HSE06 hybrid DFT run on Mn2BaSb2 (I4/mmm) finished: calculated energy gap = 0.8 eV; vs experiment: band gap 0.41 eV (tetragonal ThCr2Si2-type, four-probe electrical resistivity)
r2SCAN+U run on double perovskite MoFeCa2O6 finished: calculated energy gap = 0.3 eV
r2SCAN meta-GGA run on matteuccite (NaHSO4·H2O) finished: calculated energy gap = 6.2 eV
DD-RSH-CAM with spin-orbit coupling run on Ga4Hg3Se9 (C2) finished: calculated energy gap = 1.8 eV
HSE06 hybrid DFT run on ordered DyOI0.5Br0.5 (P4mm) (remark: 4f levels left out) finished: calculated energy gap = 4.5 eV
r2SCAN meta-GGA run on ZrSiTe (P4/nmm) finished: calculated energy gap = 0.0 eV
r2SCAN meta-GGA run on Al3Li2O5 (P-3m1) finished: calculated energy gap = 0.0 eV
HSE06 hybrid DFT run on HfI2Br2 (P2/c) finished: calculated energy gap = 3.2 eV